Simulation summary

Calculations on δ-MoN (space group P63mc) (no spin) with DFT (r2SCAN) yield a crystallographic density Dx of 9.09 g/cc, a crystal binding energy relative to isolated atoms of 5.72 eV/atom and a DOS at the Fermi level of 0.337 per eV per atom. Experimentally, MoN (phase not stated) has a density of 9180 kg/m³.
Calculations on La5Ba2As3S4 (space group R-3m, #166) with DFT (r2SCAN) yield a crystallographic density Dx of 5.35 g/cc, a formation energy ΔEcp relative to the most competing phases of 9 meV atom⁻¹, a crystal binding energy relative to isolated atoms of 5.34 eV/atom and a DOS at the Fermi level of 0.28 per eV per atom.
With r²SCAN+rVV10, we obtain for Ba2H7B (space group P3m1, #156) a crystallographic density Dx of 3.78 g/cc, a formation energy ΔEcp relative to the most competing phases of -13 meV atom⁻¹ and a crystal binding energy relative to isolated atoms of 3.30 eV/atom.
Calculations on Pt6Pd2Hf (space group P-31m, #162) with DFT (r2SCAN) yield a theoretical band-gap energy of 0.00 eV.
Calculations on CsBC7 (space group Pmmm, #47) with DFT (r2SCAN) yield a net spin moment of 0.00 μ_B/atom.
With r²SCAN+U, we obtain for Mg2Ac2O5 (space group Ima2, #46) a shear modulus of elasticity of 64 GPa and a modulus of elasticity of 164 GPa.
Calculations on the (321) face of Lu4Ge3 (space group I-43d, #220) with DFT (r2SCAN) yield a specific surface energy of 1.43 J/m2.
With DFT (r2SCAN), we obtain for Au3Nb8N4 (space group R3m, #160) a net spin moment of 0.00 μ_B/atom.
With DFT (r2SCAN), we obtain for delafossite ScCuO2 (space group R-3m, #166) a theoretical band-gap energy of 2.48 eV. Experiment gives ScCuO2 (R-3m) an optical gap of 3.88 eV (3-layer polytype, powder, UV-vis absorption spectra).
With DFT (r2SCAN), we obtain for ZnVTiC (space group P6_3mc, #186) a bulk elastic modulus of 150 GPa.
With DFT (r2SCAN), we obtain for BaSrGe3 (space group Cmcm) a ΔEf of -0.61 eV/atom.
Calculations on Ir3SrGe3 (space group I4/mmm, #139) with DFT (r2SCAN) yield a ΔEf of -0.52 eV/atom.
Calculations on N2Se2S2CF3O3 (space group P2_1/c, #14) with r²SCAN+rVV10 yield a bulk elastic modulus of 19 GPa.
With DFT (r2SCAN), we obtain for Lu4Na2Si8PN17 (space group Cm, #8) a crystallographic density Dx of 5.51 g/cc, a formation energy ΔEcp relative to the most competing phases of 30 meV atom⁻¹ and a crystal binding energy relative to isolated atoms of 5.82 eV/atom.
Calculations on CdBa2S2F2 (space group P4_2/nmc, #137) with DFT (r2SCAN) yield a theoretical band-gap energy of 2.86 eV.
Calculations on Tl2GeSiTe4 (space group I-42m, #121) with r²SCAN+rVV10 yield a ΔEf of -0.18 eV/atom.